Simulation summary

Compound & Symmetry & Case & Functional & Remark & Mean atomic volume [Å³/atom] & lab value \\
\hline
Cu3VS3Se & R3m & - & r²SCAN+SOC & - & 20.0 & - \\
ordered Ga0.75Al0.25Sb & Amm2 & - & DFT-HSE06 & - & 29.0 & - \\
Sc2HfTaO & P4/mmm & - & DFT-PBEsol & - & 16.7 & - \\
PtTe & R-3m & - & rVV10 & - & 24.4 & volume = 22.65 Å³/atom (diffraction) \\
NaCl-type CdSe & - & (001) in-plane biaxial strain of +1% & PET-OMat-S (machine-learned potential) & - & 24.0 & unstrained CdSe (P63mc): volume = 28.05 Å³/atom (diffraction) \\
CdTa2O6 & Imm2 & - & r²SCAN+rVV10 & - & 12.7 & - \\
ordered Ga0.6Al0.4N & I-4m2 & 4 GPa & DFT-PBEsol & - & 10.8 & - \\
TaC2 & P6/mmm & - & PET-MAD-S 1.6 (machine-learned potential) & doubtful: it relaxed to a cell whose proportions differ from the given one's by over 8% & 8.5 & - \\
Ba2FeTaO6 & Fm-3m & - & DFT-r2SCAN & not the ground state & 13.4 & - \\
NiSi2 & Pnnm & - & DFT-HSE06 & - & 13.3 & NiSi2 (Fm-3m): volume = 13.17 Å³/atom (diffraction) \\
Ge2SnS2Te & P3m1 & - & PET-OMAD-S (machine-learned potential) & - & 23.0 & - \\
Ta2VSi2Ge & Cmmm & - & PET-MAD-S 1.6 (machine-learned potential) & - & 15.2 & - \\
MgZnCdS3 & P1 & - & DFT-PBEsol & - & 22.0 & - \\
Cs2Cd2SSe2 & C2/m & - & DFT-HSE06 & - & 34.3 & - \\
Sr9Te2Se & C2/m & - & DFT-PBEsol & - & 45.2 & - \\
AgC2S2O6F6 & P-1 & - & rVV10 & - & 13.8 & volume = 13.86 Å³/atom (293 K, diffraction) \\
La2GaSi2 & Immm & - & DFT-PBEsol & - & 22.7 & - \\
Rb2LiMoF6 & Fm-3m & - & DFT-r2SCAN & - & 14.4 & - \\
Al2Te3Se2 & Cm & - & PET-OMAD-S (machine-learned potential) & - & 27.7 & - \\
CaNiF6 & R-3 & +1.5% [1-100] uniaxial strain & DFT-PBEsol & - & 13.1 & - \\
Rb2PtS2 & Immm & - & DFT-PBEsol & - & 25.5 & volume = 26.33 Å³/atom (diffraction) \\
Rb2PdS2 & Immm & - & r²SCAN+D3(BJ) & - & 25.8 & - \\
ordered Ba0.5Sr0.5Au & P4/mmm & - & DFT-r2SCAN & - & 29.7 & - \\
RaAu2I6 & I4/mmm & - & optB86b-vdW & doubtful: the cell's symmetry or starting geometry may have kept it from a lower structure & 37.6 & - \\